Calculated properties

TlTi2Cl6 (space group C2/m) was studied in r2SCAN+U+rVV10, where its theoretical least direct gap equals 0.57 eV and its theoretical band gap with spin-orbit coupling equals 0.55 eV. Within HSE06 hybrid DFT, KLiBe2F6 (space group C2/c) is found to have a theoretical least direct gap of 10.08 eV and a theoretical band gap with spin-orbit coupling of 10.08 eV. tribarium diantimonide (space group R-3c) was studied in HSE06 hybrid DFT, where its theoretical least direct gap equals 1.64 eV, its theoretical band gap with spin-orbit coupling equals 1.44 eV and its theoretical least direct gap with spin-orbit coupling equals 1.50 eV. Within GW (G0W0 from r2SCAN), Ba2SrF6 (space group Immm) is found to have a theoretical least direct gap of 10.58 eV, a quasiparticle weight at valence top of 0.80, a quasiparticle weight at conduction bottom of 0.89, a theoretical band gap with spin-orbit coupling of 10.54 eV and a theoretical least direct gap with spin-orbit coupling of 10.57 eV. Within HSE06 hybrid DFT, VCl3·6H2O (space group P21/c) is found to have a theoretical least direct gap of 3.45 eV. Within HSE06 hybrid DFT, ZnGaCl4 (space group P-1) is found to have a theoretical least direct gap of 4.38 eV and a theoretical band gap with spin-orbit coupling of 4.24 eV. Sr5Ta4O15 (space group P-3c1) was studied in HSE06 hybrid DFT, where its theoretical least direct gap equals 4.95 eV, its theoretical band gap with spin-orbit coupling equals 4.85 eV and its theoretical least direct gap with spin-orbit coupling equals 4.87 eV. Measurements on Sr5Ta4O15 (P-3m1) find a band gap of 4.75 eV (powder). Measurements on Sr5Ta4O15 (hexagonal, P-3m1) find a band gap of 4.75 eV (powder). Cu2Au2Se7 (space group P-1) was studied in HSE06 hybrid DFT, where its theoretical least direct gap equals 1.11 eV, its theoretical band gap with spin-orbit coupling equals 0.81 eV and its theoretical least direct gap with spin-orbit coupling equals 1.13 eV.